Compound	Symmetry	System	Method	Remark	Result	measured
ZrS$_{2}$ (zirconium disulphide)	P4$_{2}$/nmc	-	DFT-PBEsol	-	computed E$_{g}$^dir 0.788 eV	-
cobalt palladium silicide (Co$_{3}$Pd$_{2}$Si$_{10}$)	C2/m	at the lattice parameters of Co$_{3}$Ni$_{2}$Si$_{10}$	DFT-r2SCAN	-	density of states within about 0.4 eV of the Fermi energy 0.179 states/eV per atom	-
Ti-Nb-Co-Al compound TiNbCo$_{4}$Al$_{2}$	P$\bar{4}$m2	-	PET-OMat-S (machine-learned potential)	-	average volume per atom 13 Å³/atom	-
Ag-In compound AgIn	P4/mmm	biaxially strained by +1% in the (110) plane	DFT-PBEsol	-	density of states within about 0.2 eV of the Fermi energy 0.333 states/eV per atom; mean magnitude of the group velocity on the Fermi surface 12.40 10⁵ m/s; elastic strain energy 0.769 meV/atom; mean in-plane stress σ$_{∥}$ (positive = tensile) 0.771 GPa	-
calcium copper selenide (CaCuSe$_{2}$)	P4/mmm	-	DFT-PBEsol	-	elastic tensor component C$_{13}$ 24.24 GPa; elastic tensor component C$_{33}$ 57.90 GPa; elastic tensor component C$_{44}$ 9.59 GPa; VRH Poisson's ratio 0.360; longitudinal wave speed c$_{L}$ in a polycrystal 3.978 km s⁻¹; polycrystalline transverse sound velocity 1.860 km s⁻¹	-
VSe2	-	sheet, +1.5% biaxial strain in its plane	DFT-r2SCAN	not the ground state; doubtful	density of states within about 0.2 eV of the Fermi energy 0.457 states/eV per atom; elastic strain energy 4.136 meV/atom; average in-plane stress (tensile positive) 1.308 N/m	-
PtTe$_{2}$ (platinum ditelluride)	P$\bar{3}$m1	-	DFT-PBEsol	-	density of states within about 0.2 eV of the Fermi energy 0.423 states/eV per atom	-
KO$_{3}$Br	R3m	-	DFT-PBEsol	-	conduction-band effective mass 0.65 m0	-
AlBN$_{2}$	Cm	-	HSE06@PBE	-	computed VBM–CBM gap 3.3 eV	-
Heusler LiAg2Sn	Fm-3m	-	DFT-PBEsol	-	density of states within about 0.2 eV of the Fermi energy 0.228 states/eV per atom; mean magnitude of the group velocity on the Fermi surface 12.15 10⁵ m/s; orientationally averaged unscreened plasma frequency 7.094 eV; bulk resistivity × MFP, directional mean 11.90 10⁻¹⁶ Ω m²	-
rutile WO2	P42/mnm	-	PET-OMAD-S (machine-learned potential)	-	bulk elastic modulus 285 GPa	-
hafnium tin sulfide (HfSn$_{3}$S$_{8}$)	-	two-dimensional (2D) nanosheet	DFT (LDA)	-	conduction band minimum below the vacuum level 6.0 eV	-
orthorhombic palladium monosilicide	-	biaxially strained by +3% in the (010) plane	DFT-PBEsol	-	average volume per atom 15 Å³/atom	unstrained PdSi (Pnma): volume = 14.65 Å³/atom (diffraction)
Fe-Co-Mn compound Fe$_{3}$Co$_{2}$Mn	P$\bar{3}$m1	ε$_{biax}$ = +2% in the (10$\bar{1}$0) plane, all other strains zero	AM05	-	density of states within about 0.2 eV of the Fermi energy 0.994 states/eV per atom; spin polarization near E$_{F}$ 28.92 %; largest local spin magnetic moment μ$_{spin}$ 2.621 μB	-
lanthanum iron cobalt silicide (La$_{2}$FeCoSi$_{2}$)	P$\bar{4}$m2	-	LAK	doubtful: the average over energy may be far from the value at the Fermi level itself, and can even change the other way	density of states within about 0.2 eV of the Fermi energy 0.482 states/eV per atom	-
Ta-W compound Ta$_{3}$W$_{4}$	R3	under +3% shear between [1$\bar{1}$00] and [11$\bar{2}$0]	DFT-PBE	-	density of states within about 0.2 eV of the Fermi energy 0.637 states/eV per atom; elastic strain energy 4.538 meV/atom; τ$_{shear}$ 2.918 GPa	-